cubic NiCoMnGe (F-43m, no. 216) was studied in GGA-PBE, where its total magnetic moment per atom equals 1.21 μB per atom. As measured, NiCoMnGe (alloy, Fm-3m) has a saturation moment per atom of 1.025 μB (5 K, magnetisation isotherm to 50 kOe).
RhCo3 (R-3m) was studied in GGA-PBEsol, where its total magnetic moment per atom equals 1.40 μB per atom.
Within HSE06, MgAgAs-type NiErSb is found to have a total magnetic moment per atom of 1.00 μB per atom.
Within vdW-DF, rhombohedral Co₂CrTiSb₂ (R3m, no. 160) (+1% [11-20] uniaxial strain) is found to have a total magnetic moment per atom of 0.33 μB per atom.
hexagonal MnAgO₂ (P6₃/mmc, no. 194) was studied in HSE03, where its total magnetic moment per atom equals 1.00 μB per atom.
tetragonal Pd₆PtCo₇ (P4/mmm, no. 123) (at 12 gigapascals) was studied in WC, where its total magnetic moment per atom equals 1.07 μB per atom.
trigonal ZnMn₂Te₃ (P-3m1, no. 164) (-1% [0001] uniaxial strain) was studied in r²SCAN, where its total magnetic moment per atom equals 1.52 μB per atom.
Within GGA-PBE, Heusler MnCo₂Si (Fm-3m, no. 225) (+6.75% shear deformation between [110] and [001]) is found to have a total magnetic moment per atom of 1.25 μB per atom. Measurements on unstrained MnCo2Si (Heusler L2_1, Fm-3m) find a saturation moment per atom of 1.25 μB (low temperature magnetometry).